First-principles data

Formula & Space group & System & Functional & Remark & Result & experiment \\
\hline
PtSi (platinum monosilicide) & P2₁3 & - & GGA-PBE & - & volume 15.2 Å³ per atom & PtSi (Pnma): volume = 14.95 Å³/atom (diffraction) \\
TaTe₂ (tantalum(IV) telluride) & P6₃/mmc & - & rev-vdW-DF2 & without LO-TO splitting & top optical phonon 206 cm⁻¹ & - \\
InVNAs & P3m1 & - & r2SCAN meta-GGA & doubtful & mean Fermi velocity 5.142 10⁵ m/s & - \\
KCuZrS3 & Cmcm & +2% biaxial strain in the (100) plane & B3LYP & - & calculated smallest direct gap 1.808 eV & KCuZrS3 (Cmcm): optical gap = 1.4 eV (at an unstated temperature, by diffuse reflectance, on a powder) \\
Cd₅S₃Se₂ & R3m & external pressure of 2 GPa & GGA-PBEsol & - & change in volume -3.161 % & - \\
orthorhombic zinc silicon nitride & Pna2₁ & uniaxial strain ε = -1% along [001] & GGA-PBEsol & - & mean electron mass 0.33 electron masses & - \\
Ba2ScNbSe6 & Fm-3m & - & r2SCAN meta-GGA & - & energy of formation -1.69 eV per atom & - \\
NbS2 & P-3m1 & - & GFN1-xTB (tight binding) & - & volume 15.3 Å³ per atom & - \\